DFT results

r2SCAN+rVV10 predicts that Zn2(NO3)Cl3 [C2] has a bulk modulus of 13 GPa.
r2SCAN+rVV10 gives SnBaP2S6 [Pc] a bulk modulus of 26 GPa.
r²SCAN predicts that CoThC2 [Amm2] has a bulk modulus of 196 GPa.
r2SCAN+rVV10 predicts that AlLiCs2Sb2 [Ibam] has a bulk modulus of 20 GPa.
r²SCAN gives Ac4Ge3 [I-43d] a bulk modulus of 44 GPa.
r²SCAN gives Ho2VO4(PO4) [I-4m2] a bulk modulus of 151 GPa.
r2SCAN+rVV10 gives ammonia gallane [R3m] a bulk modulus of 11 GPa.
r2SCAN+rVV10 predicts that Al2BaTeI6 [P1] has a bulk modulus of 12 GPa.
r²SCAN gives HfAl4C4 [P-3m1] a bulk modulus of 188 GPa.
r²SCAN predicts that Zr13Ni3Cu17Al [P1] has a bulk modulus of 138 GPa.
r2SCAN+U gives layered lithium cobalt oxide [R-3m] a bulk modulus of 164 GPa. When it is measured, the bulk modulus is 141 GPa (layered rhombohedral (O3), powder, 300 K, high-pressure synchrotron XRD).
r²SCAN predicts that Li2WO4·H2O [P1] has a bulk modulus of 27 GPa.
r²SCAN predicts that GaIrLi [P63/mmc] has a bulk modulus of 156 GPa.
r²SCAN gives ThTaN3 [Pm-3m] a bulk modulus of 259 GPa.
r²SCAN gives BeCdF4 [I41/a] a bulk modulus of 112 GPa.
r2SCAN+rVV10 gives VNb3Lu4O16 [C2] a bulk modulus of 161 GPa.
r2SCAN+rVV10 predicts that potassium tribromide [Pnnm] has a bulk modulus of 12 GPa.
r²SCAN predicts that praseodymium aluminate [Pm-3m] has a bulk modulus of 218 GPa.
r²SCAN predicts that Th2As2O [P21/c] has a bulk modulus of 99 GPa.
r²SCAN predicts that Zn2Tm [Imma] has a bulk modulus of 80 GPa.
r2SCAN+U predicts that KLiNiF6 [F-43m] has a bulk modulus of 44 GPa.
r²SCAN predicts that cubic boron antimonide has a bulk modulus of 105 GPa.
r²SCAN gives 2H-TaLiS2 a bulk modulus of 89 GPa.
r²SCAN predicts that double perovskite WCdBa2O6 has a bulk modulus of 134 GPa.
r²SCAN predicts that BeAl3ThO12B3 [R32] has a bulk modulus of 198 GPa.
PBEsol predicts that Tc3UC [Pm-3m] has a bulk modulus of 284 GPa.
r²SCAN predicts that alpha-PbO2 [Pbcn] has a bulk modulus of 125 GPa. Experiment gives PbO2 (Pbcn) a bulk modulus of 141 GPa (II).
r²SCAN gives zinc fluoride [Pa-3] a bulk modulus of 132 GPa. Measurements on ZnF2 (rutile, P42/mnm) find a bulk modulus of 105.15 GPa (296 K, adiabatic, Hill average from single-crystal elastic constants, ultrasonic pulse).
r²SCAN predicts that Al3Cr8B6 [Cmmm] has a bulk modulus of 202 GPa.
r²SCAN gives ZrTiO4 [Pca21] a bulk modulus of 189 GPa. When ZrTiO4 (columbite-type (alpha-PbO2), disordered cations, Pbcn) is measured, the bulk modulus is 144 GPa (ceramic, 300 K, high-pressure x-ray diffraction).
r²SCAN predicts that BeNiLu2B8 [Amm2] has a bulk modulus of 199 GPa.
r²SCAN predicts that SnAgPr [P63mc] has a bulk modulus of 71 GPa.